Simulation summary

According to vdW-DF-cx, hexagonal MnPtGa [P63/mmc] has a formation energy of -0.43 eV/atom. According to PBEsol, B19 TiPt [Pmma] has a formation energy of -0.95 eV/atom. According to RPBE, NdFeO₃ perovskite has a formation energy of -2.19 eV/atom. In the lab, it shows a formation enthalpy of -1360 kJ/mol (compiled experimental thermochemistry). At the r2SCAN+rVV10 level, pyrite-type RhSe₂ shows a formation energy of -0.48 eV/atom. At the HSEsol level, Pb₃BiV₃O₁₂ [Cc, monoclinic] shows a formation energy of -1.98 eV/atom. At the BEEF-vdW level, α-Sb₂O₃ shows a formation energy of -1.32 eV/atom. When it is measured, the formation enthalpy is -708.8 kJ/mol, or -1.469 eV/atom (cubic, 298 K). At the revPBE+D3 level, alpha-K₂Hg₃Sn₂S₈ shows a formation energy of -0.57 eV/atom. At the HSEsol level, B2 MgAg shows a formation energy of -0.24 eV/atom. Measurements on it find a formation enthalpy of -36.9 kJ/mol (at 273 K, by solution calorimetry). At the PBEsol level, L21 Ni₂TiIn shows a formation energy of -0.38 eV/atom. In the lab, it shows a formation enthalpy of -114 kJ/mol, or -0.295 eV per atom (by high-temperature direct reaction calorimetry). According to r2SCANh, orpiment (As₂S₃) has a formation energy of -0.17 eV/atom. When it is measured, the formation enthalpy is -92 kJ/mol (with the value derived for the crystal, at 298 K, by fluorine combustion calorimetry). At the r2SCAN level, α-Ce₃Al shows a formation energy of -0.22 eV/atom. In experiments on it, the formation enthalpy is -22 kcal/mol (298 K). According to RPBE, 3R-CuAlO₂ has a formation energy of -1.89 eV/atom.